Calculations on orthorhombic RuPdGa₂ in Pmma with r2SCAN yield a V/N of 14.0 Å^3/atom.
With r²SCAN+D4, we obtain for trigonal antimony sulphoiodide in P3̄m1 a V/N of 31.2 Å^3/atom. When SbSI (Pnma) is measured, the volume is 29.73 Å³/atom (diffraction).
With r2SCAN, we obtain for tetragonal CdScTeS in I4/mmm a V/N of 29.0 Å^3/atom.
Calculations on tetragonal Na₄Bi₂S in I4/mmm with r²SCAN+rVV10 yield a V/N of 25.9 Å^3/atom.
Calculations on Ni2V4MoO15 in C2/m with r²SCAN+U+rVV10 yield a V/N of 11.1 Å^3/atom.
Calculations on hexagonal ScNiAs in P6₃/mmc with r2SCAN yield a V/N of 15.8 Å^3/atom.
With r2SCAN, we obtain for NiAs-type CuSn a V/N of 18.6 Å^3/atom. Measurements on it find a volume of 19.33 Å³/atom (diffraction).
Calculations on orthorhombic GaAl₃SbAs₃ in Pmm2 with HSE06 yield a V/N of 24.4 Å^3/atom.
Calculations on Y5CdSi6Te18 in P321 with r²SCAN+rVV10 yield a V/N of 32.8 Å^3/atom.
Calculations on cubic Tb₂CdTe₄ in Fd3̄m with r²SCAN+rVV10 yield a V/N of 35.2 Å^3/atom.
Calculations on rhombohedral molybdenum tetraboride in R3̄m with r²SCAN+rVV10 yield a V/N of 8.2 Å^3/atom.
Calculations on orthorhombic Rh₄GeB in Pnma with r2SCAN yield a V/N of 12.6 Å^3/atom.
With r2SCAN, we obtain for rhombohedral ScZr₂TlC₂S₂ in R3m a V/N of 17.3 Å^3/atom.
With r2SCAN, we obtain for tetragonal Ni₃Be₂ in I4/mmm a V/N of 9.0 Å^3/atom.
With r2SCAN, we obtain for tetragonal BaSrSc₈Ru₆Sb₂ in P4mm a V/N of 21.6 Å^3/atom.
Calculations on orthorhombic RaLa₃Ga₄ in Pmmn with r²SCAN+rVV10 yield a V/N of 30.3 Å^3/atom.